Computed values

PBE+D3(BJ) gives ordered InSe0.75S0.25 (P3m1, #156) a mean atomic volume of 28.4 Å^3/atom.

LDA predicts that ordered PbS0.75Te0.25 (Cm, #8) (P1-ordered, unlike-pair fraction 46%) has a mean atomic volume of 27.2 Å^3/atom.

GGA-PBEsol predicts that ordered Sn0.75Ge0.25O2 (I-42m, #121) (under an applied pressure of 5 GPa) has a mean atomic volume of 10.6 Å^3/atom.

PET-OMAD-S (machine-learned potential) predicts that VTa2NbC4 (Pmm2, #25) (-1.5% uniaxial strain parallel to [100]) has a mean atomic volume of 10.4 Å^3/atom.

r2SCAN+rVV10 predicts that tetragonal PTO (P4mm, #99) has a mean atomic volume of 12.6 Å^3/atom. When it is measured, the volume is 12.68 Å³/atom (298 K, diffraction).

GGA-PBE gives WVO4 (Cmmm, #65) (NM calculation) a mean atomic volume of 10.6 Å^3/atom.

GGA-PBEsol predicts that TaCu (Pm-3m, #221) has a mean atomic volume of 14.6 Å^3/atom.

PET-OMat-S (machine-learned potential) predicts that YAlN2 (P-6m2, #187) has a mean atomic volume of 14.2 Å^3/atom.

GGA-PBE gives silver(I,III) oxide (P42/mmc, #131) (+0.8% biaxial strain parallel to (001)) a mean atomic volume of 15.4 Å^3/atom. As measured, unstrained AgO (C2/c) has a volume of 13.31 Å³/atom (diffraction).

SevenNet-0 (machine-learned potential) gives ZrW3TiC5 (R3m, #160) (-2.4% biaxial strain parallel to (0001)) a mean atomic volume of 10.8 Å^3/atom.

PET-OMat-S+D3(BJ) (machine-learned potential) predicts that Li3AlN2 (I41/amd) has a mean atomic volume of 9.4 Å^3/atom. Experiment gives Li3AlN2 (Ia-3) a volume of 8.87 Å³/atom (diffraction).

r²SCAN predicts that ordered Hf0.25Zr0.5Ti0.25O2 (C222, #21) (+3% biaxial strain parallel to (001)) has a mean atomic volume of 13.8 Å^3/atom.

GGA-PBEsol predicts that wurtzite ZnO (P63mc) has a mean atomic volume of 11.8 Å^3/atom. Experimentally, it has a volume of 11.90 Å³/atom (293 K, diffraction).

CHGNet 0.3.0 (machine-learned potential) gives K2BaSi4 (Ima2) (remark: doubtful: it relaxed to a cell whose proportions differ from the given one's by over 8%) a mean atomic volume of 30.4 Å^3/atom.

SevenNet-l3i5 (machine-learned potential) gives A15 V3Pt a mean atomic volume of 14.0 Å^3/atom. In the lab, V3Pt (Pm-3n) shows a volume of 13.89 Å³/atom (diffraction).

PBE+D3(BJ) predicts that BiVSe4 (P-6m2, #187) has a mean atomic volume of 23.1 Å^3/atom.